| Formula | Space group | Functional | Modulus of elasticity in shear [GPa] | Young's modulus [GPa] | Poisson ratio | Volumetric mass density [g/cm3] | Bulk modulus under hydrostatic loading [GPa] | A<sub>U</sub> | lab value |
|---|---|---|---|---|---|---|---|---|---|
| Pt<sub>7</sub>Mg<sub>4</sub>Si<sub>6</sub> | Im-3m | r2SCAN | 87.0 | 221 | 0.27 | 10.4 | 161 | 0.00 | - |
| Fe<sub>5</sub>B<sub>6</sub> | Cmmm | r2SCAN | 163 | 397 | 0.22 | 6.60 | 233 | 0.13 | - |
| FeScSi<sub>2</sub> | Pbam | r2SCAN | 96.5 | 230 | 0.19 | 4.59 | 123 | 0.15 | FeScSi2 (Cmce): density 4.52 g/cm³ (X-ray density, X-ray diffraction) |
| GeTe | Pnma | r²SCAN+rVV10 | 14.0 | 35.5 | 0.27 | 5.86 | 22.6 | 4.6 | GeTe (R3m): shear modulus 23.4 GPa (ultrasonic pulse-echo time of flight), Young's modulus 50.9 GPa (resonant ultrasound spectroscopy at room temperature), Poisson's ratio 0.27 (resonant ultrasound spectroscopy at room temperature), bulk modulus 49.9 GPa; GeTe (rhombohedral, low-temperature, R3m): density 6.2 g/cm³ (experimental density) |
| Ga<sub>3</sub>RuHf<sub>2</sub> | P6<sub>3</sub>/mmc | r2SCAN | 90.9 | 229 | 0.26 | 11.3 | 160 | 0.22 | - |
| Al<sub>4</sub>LaSr | F-43m | r2SCAN | 44.0 | 106 | 0.21 | 4.05 | 60.8 | 0.01 | - |
| BaTh2S5 | P21/c | r²SCAN+rVV10 | 37.4 | 95.4 | 0.28 | 6.34 | 70.2 | 0.09 | - |
| Bi<sub>3</sub>Au<sub>2</sub>Sr<sub>2</sub> | C2/m | r²SCAN+rVV10 | 22.0 | 58.3 | 0.32 | 9.90 | 54.5 | 0.36 | - |
| In<sub>9</sub>MgLa<sub>2</sub> | P4/mmm | r2SCAN | 23.8 | 61.8 | 0.30 | 7.07 | 51.5 | 0.65 | - |
| Sn<sub>2</sub>Sc<sub>4</sub>CN | P-3m1 | r2SCAN | 74.3 | 181 | 0.22 | 5.24 | 108 | 0.03 | - |
| Zn<sub>7</sub>Au<sub>2</sub>Ag<sub>2</sub> | C2/m | r2SCAN | 29.7 | 82.0 | 0.38 | 10.6 | 114 | 3.1 | - |
| IrAu4Zn5 | P4/mmm | r2SCAN | 34.0 | 94.7 | 0.39 | 14.3 | 148 | 3.1 | - |